PBEsol gives the copper zirconium phosphide Cu₂ZrP₂ (P3̄m1) (+1.6% (0001) biaxial strain, out-of-plane dimension fixed) an average DOS within approximately ±0.2 eV of the Fermi level of 0.140 states/eV per atom, an energy difference ΔE with respect to the unstrained lattice of 7.634 meV atom⁻¹ and an average in-plane stress (tensile positive) of 5.157 GPa.

PBE gives the strontium platinum antimonide SrPtSb (P6̄m2) (lattice fixed to that of BaPtSb) (remark: doubtful: the k-mesh, or the interpolation on it, may be too coarse) an average DOS within approximately ±0.2 eV of the Fermi level of 0.558 states/eV per atom and a mean Fermi speed of 5.490 10⁵ m/s.

PBEsol predicts that the calcium zirconium cobalt silicide CaZrCo₄Si₄ (C2/m) (-0.75% strain applied along the [010] axis) (remark: doubtful: the average over energy may be far from the value at the Fermi level itself, and can even change the other way) has an average DOS within approximately ±0.2 eV of the Fermi level of 0.545 states/eV per atom.

PBE predicts that the europium silicide EuSi₂ (I4₁/amd) (remark: doubtful) has an average DOS within approximately ±0.2 eV of the Fermi level of 0.620 states/eV per atom and a near-EF spin polarization of 55.19 %.

PBEsol predicts that the titanium aluminum nitride TiAlN₂ (P4/mmm) has an average DOS within approximately ±0.2 eV of the Fermi level of 0.246 states/eV per atom, a mean Fermi speed of 6.756 10⁵ m/s, a modulus of rigidity (Hill average) of 197.1 GPa, a modulus of elasticity (Hill average) of 477.0 GPa, a c11 of 579.2 GPa and a c12 of 113.2 GPa. As measured, Ti0.5Al0.5N (alloy) has a Young's modulus of 450 GPa (film, sputtered coating, approximate value, residual stress -1.5 GPa).

PBEsol gives the titanium niobium molybdenum nitride TiNb₂MoN₄ (P3m1) an average DOS within approximately ±0.2 eV of the Fermi level of 0.378 states/eV per atom, a modulus of rigidity (Hill average) of 213.7 GPa, a modulus of elasticity (Hill average) of 528.4 GPa, a c11 of 565.2 GPa, a c12 of 211.5 GPa and a c13 of 180.2 GPa.

PBE predicts that the strontium bismuth niobium oxide Sr₂BiNbO₆ (P4/mmm) has an average DOS within approximately ±0.2 eV of the Fermi level of 0.120 states/eV per atom.

WC predicts that MoNi (P4/mmm) (-0.8% biaxial strain in the (001) plane) has an average DOS within approximately ±0.2 eV of the Fermi level of 1.074 states/eV per atom and a mean Fermi speed of 3.926 10⁵ m/s.

r2SCAN+rVV10 gives Sb₄As₃I₃ (C2/m) an average DOS within approximately ±0.2 eV of the Fermi level of 0.401 states/eV per atom.

revPBE predicts that the Ag-In compound Ag₂In (P6₃/mmc) has an average DOS within approximately ±0.2 eV of the Fermi level of 0.277 states/eV per atom.

PBEsol predicts that δ′-NbN (P63/mmc) has an average DOS within approximately ±0.2 eV of the Fermi level of 0.208 states/eV per atom, a mean Fermi speed of 4.581 10⁵ m/s, a direction-averaged ωp of 3.388 eV, a ħω_p,ab of 3.180 eV, a Drude plasma energy ħω_p along the c axis of 3.768 eV and a ⟨ρλ⟩ (orientational average) of 21.18 10⁻¹⁶ Ω m². Measurements on NbN (Fm-3m) find a plasma energy of 8.89 eV (film, Drude-Lorentz fit to a published dielectric function).

PBE predicts that PdAuAgBi (R-3m) (at 20 GPa) has an average DOS within approximately ±0.2 eV of the Fermi level of 0.255 states/eV per atom.